| Formula | Space group | Case | Theory | Remark | Result | experimental value |
|---|---|---|---|---|---|---|
| EuPtAl3 | Fmm2 | - | PBEsol | - | unit cell dimension a 6.030 Å; lattice parameter b 6.036 Å; c 10.77 Å; mass density 7.249 g/cm3; mean distance to the closest neighbouring atom 2.605 Å; average distance from Al to its 4 nearest neighbors 2.613 Å | - |
| MgCdHgTe3 | Imm2, orthorhombic | - | PBEsol | doubtful | static dielectric constant κ 14.5 | - |
| PbGe | R-3m, rhombohedral | (11-20)-oriented surface, 5.1 Å film | LDA | doubtful | DOS within ~0.2 eV of EF 0.482 states/eV per atom | - |
| antimony (Sb) | - | (10-11) surface slab, about 11 Å thick, with Bi for the outermost Sb | HSE06 | doubtful: a label or description may not fit the structure that was computed | calculated bandgap energy 0.00 eV | - |
| AlB5N6 | Cm, monoclinic | freestanding sheet, 2 layers | HSE06@PBE | - | calculated bandgap energy 4.12 eV | - |
| Zn6SeTe5 | C2, monoclinic | (100)-oriented surface, 6.4 Å film | HSE06@PBE | - | electron affinity 3.52 eV | - |
| KTlF3 | Fm-3m | - | PBE | - | mass density 4.565 g/cm3; mean distance to the closest neighbouring atom 2.475 Å; unit cell dimension a 9.562 Å; average distance from K to its 12 nearest neighbors 3.386 Å | - |
| GaNbC2 | P63mc | neutral C vacancy (next to 1 Ga and 3 Nb), 32-atom cell | HSE03 | - | total magnetic moment per cell 0.000 μB; largest atomic spin magnetic moment 0.000 μB | - |
| β1-Cu3Al | Fm-3m | (110) surface, 6.2 Å film | EAM (force field) | - | surface energy 1.31 J m⁻² | - |
| Sn2S3Se | Imm2 | I substituting for Se, 1 in 4 | LDA | doubtful: it includes the strain energy of another functional's geometry | substitutional energy -0.28 eV | - |
| MoSiC2 | P-4m2 | neutral F interstitial, under +1% of biaxial strain in the (001) plane (on the ordered crystal's own axes), 32-atom cell | PBE | - | DOS within ~0.4 eV of EF 0.636 states/eV per atom | - |
| rock-salt titanium mononitride | Fm-3m, cubic | (001)-oriented surface, 6.4 Å film | PBE | - | DOS within ~0.2 eV of EF 0.416 states/eV per atom | - |
| Sn3WS4Se4 | P-6m2, hexagonal | - | rVV10 | doubtful: the cell and its end members may not have kept one structure | energy relative to the composition-weighted average of WSSe and SnSSe in their P-6m2 forms 110.4 meV atom⁻¹ | - |
| bismuth antimonide (BiSb) | R3m, rhombohedral | neutral antisite antimony on the bismuth sublattice (SbBi), 32-atom cell, Bi-rich | PBEsol | - | E_f 0.03 eV | - |
| D022 tantalum trialuminide | - | zinc dopant on an aluminum site (ZnAl) (site 1 of 2), 2.08% Zn | PBEsol | - | unit cell dimension a 3.829 Å; c 8.506 Å; average of the 12 shortest interatomic distances from the doping site 2.802 Å; lattice volume change on a per-atom basis -0.042 % | - |
| anatase titania | I41/amd, tetragonal | (110)-oriented surface, 6.7 Å film | PBE | - | ionisation energy 6.50 eV | TiO2 (anatase, I41/amd): ionisation energy = 7.3 eV (valence band maximum relative to vacuum) |
| Al3PAs2 | Imm2, orthorhombic | neutral native phosphorus interstitial (P_i), 54-atom cell, from the pure elements | PBE | doubtful: it includes the strain energy of another functional's geometry | E_f 3.31 eV | - |
| Ba2TiSnO6 | Amm2 | neutral O vacancy (next to 1 Sn and 1 Ti), 40-atom cell | PBEsol | - | average outward movement of the atoms coordinating the defect site -0.089 Å; largest displacement of a host atom 0.322 Å | - |
| BaPbSn2O6 | I-42m, tetragonal | scandium dopant on a tin site (ScSn), 1 in 6 | PBE | - | unit cell dimension a 5.843 Å; c 8.406 Å; average of the 6 shortest interatomic distances from the doping site 2.123 Å; lattice volume change on a per-atom basis -0.129 % | - |
| MgPbO2 | P4/nmm, tetragonal | (100)-oriented surface, 4.8 Å film | PBEsol+D3(BJ) | - | work function 4.05 eV | - |
| germanium(IV) nitride (Ge3N4) | I-43d, cubic | neutral native germanium interstitial (Ge_i), 28-atom cell, Ge-rich | MACE-MPA-0 (machine-learned potential) | - | E_f 6.93 eV | - |
| CsVBr3 | P63/mmc, hexagonal | (11-20)-oriented surface, 7.5 Å film | PBEsol | not the ground state | largest atomic spin magnetic moment 2.441 μB | - |
| ScGaO3 | R-3, rhombohedral | - | PBE | - | atomic volume 11.0 Å³/atom | - |
| Li2Sr | Fd-3m, cubic | lanthanum dopant on a strontium site (LaSr), 1 in 16 | LDA | - | DOS within ~0.4 eV of EF 0.843 states/eV per atom | - |
| ordered Sc0.25In0.25Al0.375Ga0.125N | C2/m, monoclinic | - | PET-MAD-S 1.6 (machine-learned potential) | - | bulk modulus B 230 GPa | - |
| ordered Mg0.5Zn0.5Cl2 | C2/m, monoclinic | freestanding sheet, 1 layer | LDA | - | electron affinity 3.76 eV | - |
| cubic nickel monoxide | - | (001)-oriented surface, 8.4 Å film | PBE | not the ground state | surface energy 0.61 J m⁻² | - |
| LiBiI4 | Imma, orthorhombic | - | SCAN | - | calculated bandgap energy 1.85 eV | - |
| copper(II) oxide (CuO) | P42/mmc, tetragonal | - | CHGNet 0.3.0 (machine-learned potential) | - | atomic volume 11.1 Å³/atom | CuO (C2/c): volume = 10.13 Å³/atom (diffraction) |
| ordered HfSnS1.5Se2.5 | Cm, monoclinic | freestanding sheet, 1 layer | rev-vdW-DF2 | doubtful | ionisation energy 6.22 eV | - |
| InAl2P3 | P3m1 | (11-20) surface, 8.0 Å film | LDA | doubtful: it includes the strain energy of another functional's geometry | surface energy 0.93 J m⁻² | - |
| ordered Ge0.6Si0.4 | R-3m, rhombohedral | neutral native silicon interstitial (Si_i), 30-atom cell, Ge-rich | r2SCAN | doubtful: it includes the strain energy of another functional's geometry | E_f 4.02 eV | - |